| Compound | Symmetry | Case | Method | Remark | Result | measured |
|---|---|---|---|---|---|---|
| LiCaAlN2 | P2_1/c | - | r2SCAN meta-GGA | - | energy of formation -1.23 eV/atom | - |
| ordered Hg0.4Cd0.4Zn0.2Te | I-4m2 | - | r2SCAN meta-GGA | - | computed band gap 0.43 eV | - |
| CaPdHg5 | P4/mmm | (100) surface plane | r2SCAN meta-GGA | - | surface energy 0.53 J/m2 | - |
| CuNiV4O12 | C2 | - | r2SCAN, Reuss's bound at 300 K | - | Reuss bulk modulus at 300 K by r2SCAN 71.4 GPa | - |
| MgZr6Sn | P-6m2 | isolated Ru solute atom | r2SCAN meta-GGA | - | heat of solution of Ru 0.46 eV; heat of solution of Ru at saturation 1.90 eV; change of volume by one atom of Ru -12.3 Å³ | - |
| Sc2Ge2O7 | Fd-3m | - | HSE06 hybrid DFT | - | computed band gap 5.63 eV | - |
| Ta2MoC3 | Immm | - | r2SCAN meta-GGA | - | shear modulus 204 GPa; Young's modulus 511 GPa | - |
| hexagonal La2O3 | - | - | PBE0 | - | band gap by PBE0 6.03 eV | band gap = 5.5 eV (optical edge) |
| KZr4Te8 | R-3m | - | r2SCAN+rVV10 | with most of the surface rearranged | elongation of the equilibrium shape 1; flatness of the equilibrium shape 2.63; share of the equilibrium shape on its main form of face 40 %; mean surface energy of the equilibrium shape 0.29 J/m²; formation energy of a 5 nm particle -0.992 eV per atom; sphericity of the equilibrium shape 0.79 | - |
| ordered AgIn0.0625Ga0.9375Se1.5S0.5 | P1 | (121) surface plane | r2SCAN meta-GGA | perhaps lowered by a distortion | surface energy 0.50 J/m2 | - |
| ErCuGe | P6_3mc | - | DFT (PBEsol) | 4f moments left out | net moment 0.00 μB/atom | - |
| Sc2Ge3O9 | P6_3/mcm | - | r2SCAN meta-GGA | - | bulk modulus 129 GPa | - |
| cubic BaTiO3 | - | - | HSE06 hybrid DFT | - | computed least direct gap 3.30 eV | band gap = 3.41 eV (thermal gap from high-temperature equilibrium conductivity (above 600 C), conductivity minimum vs PO2) |
| InAlSb2 | I-42d | - | RPBE | - | adsorption energy of H by RPBE 0.54 eV | - |
| LuHfN2 | R-3m | neutral N vacancy | r2SCAN meta-GGA | - | change of the net moment by a vacancy 0.00 μB | - |
| Co3Ga | P6_3/mmc | - | r2SCAN meta-GGA | - | energy of formation -0.01 eV/atom | - |
| Hf3Mn2Ga6 | Pmmn | (011) surface | RPBE | on the Mn side of (011), next to Mn | energy of NH3's fragments side by side in RPBE -1.56 eV | - |
| La3Mg2Ag3In | Amm2 | (102) surface plane | r2SCAN meta-GGA | - | surface energy 0.90 J/m2 | - |
| TaSe4 | P4/mcc | - | r2SCAN+rVV10 | - | computed band gap 0.00 eV | - |
| Sc32N31 | Pm-3m | no spin | r2SCAN meta-GGA | - | energy of formation -2.15 eV/atom | - |
| NbNi2B2 | C2/m | (111) surface plane, slab: large | RPBE | - | adsorption energy of H by RPBE -0.408 eV; adsorption energy of CO by RPBE -1.35 eV; adsorption energy of H less that of CO by RPBE 0.94 eV | - |
| Hf5O2N5 | C2/m | O_i center | r2SCAN meta-GGA | - | binding energy of one added O atom 1.15 eV; volume that one added O atom takes up 11.1 Å³; change of the cell's net moment with one O atom added 0.00 μB | - |
| W3TeO12 | P1 | - | HSE06 hybrid DFT | - | computed band gap with spin-orbit coupling 3.32 eV | - |
| La5AuTe4 | I4/m | (310) surface plane | the study of adsorption in HSE06+D4 (starting from r2SCAN+rVV10's structures) | - | adsorption energy of O by HSE06+D4 -1.68 eV; adsorption energy of S by HSE06+D4 -2.44 eV; adsorption energy of O less that of S by HSE06+D4 0.766 eV | - |